Computed values

Calculations on AgGeSbSe₃ (space group P2₁/c, monoclinic) with r²SCAN yield a volume of 26.3 Å^3/atom.
With r²SCAN, we obtain for Tl₂Ti₂O₇ (thallium titanium oxide) (space group C2/m, monoclinic) a volume of 14.6 Å^3/atom.
With r2SCAN+rVV10, we obtain for rock-salt AgCl a volume of 20.8 Å^3/atom. When it is measured, the volume is 21.33 Å³/atom (diffraction).
With r²SCAN, we obtain for ThScGe₂ (thorium scandium germanide) (space group Pmmn, orthorhombic) a volume of 22.7 Å^3/atom.
With PBEsol, we obtain for Li₆RhH₈ (lithium rhodium hydride) (space group Fm3̄m, cubic) a volume of 8.4 Å^3/atom.
Calculations on CoSiSe (space group P2₁/c, monoclinic) with r2SCAN+rVV10 yield a volume of 14.8 Å^3/atom.
Calculations on Tl2GaGe2Si2BO12 (space group C2/c) with r²SCAN yield a volume of 14.5 Å^3/atom.
Calculations on TlInF₆ (thallium indium fluoride) (space group P1, triclinic) with r²SCAN yield a volume of 12.6 Å^3/atom.
Calculations on FeBe4Al (space group F-43m) with LDA yield a volume of 8.5 Å^3/atom.
With r²SCAN, we obtain for Co2BeB2 (space group Cmmm) a volume of 7.8 Å^3/atom.
Calculations on KHI₂ (space group Pmn2₁, orthorhombic) with r2SCANh yield a volume of 38.9 Å^3/atom.
Calculations on Tl₂HfMo₃O₁₂ (thallium hafnium molybdenum oxide) (space group R32, rhombohedral) with r2SCAN+U yield a volume of 15.8 Å^3/atom.